Simulation summary

Sn6S in P-31c, (0001) plane strained biaxially by +1%; GFN1-xTB (tight binding); volume: 20.2 Å³ per atom
GaAlAs2 in P3m1, (0001) plane strained biaxially by +3%; GGA-PBEsol; mean electron effective mass: 0.08 electron masses
Fe3TlS3 in P63/m; PET-OMat-S (machine-learned potential); bulk modulus: 11 GPa
zincblende boron monophosphide, (001) plane strained biaxially by +1.5%; r2SCAN+D3(BJ)-ATM; volume: 11.8 Å³ per atom [experimental value: unstrained BP (F-43m): volume = 11.68 Å³/atom (diffraction)]
Sb2Te3 (antimony tritelluride) in Pnma, uniaxially strained by +2.4% along [001]; HSE06@PBE; calculated band gap: 0.74 eV [experimental value: unstrained Sb2Te3 (tetradymite, R-3m): band gap = 0.3 eV (298 K)]
NiCoC2O6 in R-3; GGA-PBEsol (remark: doubtful: it includes the strain energy of another functional's geometry); formation energy: -1.13 eV per atom
CaMg2PBi in P3m1, (11-20) plane strained biaxially by +3.6%, remaining dimensions unchanged; GGA-PBEsol (remark: doubtful: the gap is so narrow that the bands may be inverted); hole mass (harmonic mean over directions): 0.153 m_e
CuAu-ordered InGaSb2 in P-4m2; PET-OMat-S (machine-learned potential); energy relative to the C222 structure: -128.2 meV/atom
InAlAsSb in Pmm2, (100) plane strained biaxially by -1.5%; HSE06@PBE; calculated smallest direct gap: 0.809 eV
Ag3In3BiSb in Pmm2; PBE+SOC (remark: doubtful: the k-mesh, or the interpolation on it, may be too coarse); density of states within about 0.2 eV of the Fermi level: 0.389 states/eV per atom
Ru2GeSi in Pmn21; MACE-MPA-0 (machine-learned potential); shear modulus (Hill average): 107.6 GPa; Young's modulus (Hill average): 272.9 GPa; Poisson's ratio (Hill average): 0.268; longitudinal speed of sound in a polycrystal: 6.233 km/s; transverse speed of sound in a polycrystal: 3.510 km/s; elastic Debye temperature: 478.0 K
CaPbZrHfO6 in I-4; GGA-PBEsol; density: 7.646 g/cm³; mean distance to the nearest neighbour: 2.165 Å; lattice constant a: 5.667 Å; lattice constant c: 8.291 Å; mean distance from the Ca site to its 8 nearest neighbours: 2.628 Å
MoPb2 in P6222; GGA-PBE (remark: doubtful); shear modulus (Hill average): 39.29 GPa; Young's modulus (Hill average): 102.9 GPa; elastic constant C11: 125.8 GPa; elastic constant C12: 56.54 GPa; elastic constant C13: 67.95 GPa; elastic constant C33: 190.3 GPa
Si (elemental silicon), freestanding sheet; GGA-PBEsol; mean in-plane Young's modulus of the sheet: 70.20 N/m
PbGeCSi in P3m1, under 1.5 GPa; DFT-LDA; volume: 18.5 Å³ per atom
AlB2 (aluminium diboride) in P6/mmm, (0001) plane strained biaxially by -4.5%, remaining dimensions unchanged; MACE-MPA-0 (machine-learned potential); lowest optical phonon at the zone centre (negative if imaginary): 259.9 cm⁻¹
PtAsCu6 in Fm-3m; vdW-DF-cx; volume: 12.6 Å³ per atom
TaTi2RuO8 in Pmmm; r²SCAN; density: 6.417 g/cm³; mean distance to the nearest neighbour: 1.966 Å; lattice constant a: 3.014 Å; lattice constant b: 6.557 Å; lattice constant c: 6.623 Å; mean distance from the Ru site to its 6 nearest neighbours: 2.038 Å
TaN in P63/mmc; r²SCAN; density of states within about 0.2 eV of the Fermi level: 0.245 states/eV per atom
Fe3Rh in Fm-3m; GGA-PBE (remark: doubtful: it includes the strain energy of another functional's geometry); formation energy: -0.03 eV per atom
perovskite TiFeO3 in Pnma; MACE-MPA-0 (machine-learned potential); volume: 10.5 Å³ per atom [experimental value: TiFeO3 (R-3): volume = 10.53 Å³/atom (diffraction)]
SrAl2ZrO6 in I-42m, under 2.5 GPa; GGA-PBEsol; lattice constant a: 5.166 Å; lattice constant c: 7.480 Å; density: 5.470 g/cm³; mean distance to the nearest neighbour: 1.971 Å; shortest distance from Al to its first shell of neighbours: 1.870 Å; longest distance from Al to its first shell of neighbours: 1.904 Å
WAl in Cmcm; GGA-PBEsol; calculated band gap: 0.00 eV
Ge7Si in P3m1, (0001) plane strained biaxially by +2%; GGA-PBEsol (remark: without LO-TO splitting); highest zone-center phonon frequency: 384 cm⁻¹
MoTe2 (molybdenum(IV) telluride), freestanding sheet; r2SCAN+SOC; calculated smallest direct gap: 1.165 eV
Ti12Pb2TlSn in P-6m2; GGA-PBEsol (remark: without LO-TO splitting); highest zone-center phonon frequency: 265 cm⁻¹
bcc elemental iron in Im-3m, (001) plane strained biaxially by +1%; GGA-PBE; calculated band gap: 0.00 eV [experimental value: unstrained Fe (Im-3m): band gap = 0 eV (a metal, no gap)]
Cd2SeTe in P3m1, (0001) plane strained biaxially by -1.6%; GGA-PBEsol; lattice constant a: 4.362 Å; lattice constant c: 7.355 Å; density: 5.910 g/cm³; mean distance to the nearest neighbour: 2.661 Å; shortest distance from Te to its first shell of neighbours: 2.750 Å; longest distance from Te to its first shell of neighbours: 2.796 Å
Ti2W3 in Fmmm; PET-MAD-S 1.6 (machine-learned potential); formation energy: -0.06 eV per atom
rock-salt SiC in Fm-3m; vdW-DF-cx (remark: doubtful: it includes the strain energy of another functional's geometry); energy relative to the R3m structure: 660.5 meV/atom
ScAlN2 in P3m1; GGA-PBE; calculated band gap: 3.17 eV
RuNbO4 in Cmmm; r²SCAN; net magnetic moment: 0.20 μB per atom